GFN1-xTB (tight binding) run on SnGe2Si5 (space group P3m1) finished: volume = 23.5 Å³/atom
r2SCAN meta-GGA run on AlB2-type zirconium boride (space group P6/mmm) finished: volume = 10.3 Å³/atom; vs expt.: volume = 10.18 Å³/atom (diffraction)
PET-MAD-S 1.6 (machine-learned potential) run on magnesium tin zinc telluride (MgSn2Zn5Te8) (space group P3m1) finished: volume = 32.6 Å³/atom
DFT (PBEsol) run on Y-Ir-Ni compound Y2IrNi (space group Fm-3m) finished: volume = 19.0 Å³/atom